compound & symmetry & system & functional & remark & result & measured \\
\hline
Hf4TiC5 & I4/m & - & HSE06 & doubtful: it includes the strain energy of another functional's geometry & formation energy from the elements -1.01 eV atom⁻¹ & - \\
wolframite-type ScNbO4 & P2/c & Ta substituting for Sc, 1 in 4 & HSE06 & - & computed width of the largest electronic gap close to E$_F$ 3.305 eV; computed E$_{gap}$ (HOMO-LUMO) 1.355 eV; total spin magnetic moment of the cell 2 Bohr magnetons; largest single-site spin moment (m$_{max}$) 0.530 Bohr magnetons & undoped ScNbO4 (monoclinic wolframite-type, P2/c): band gap 4.8 eV (powder, UV-vis diffuse reflectance) \\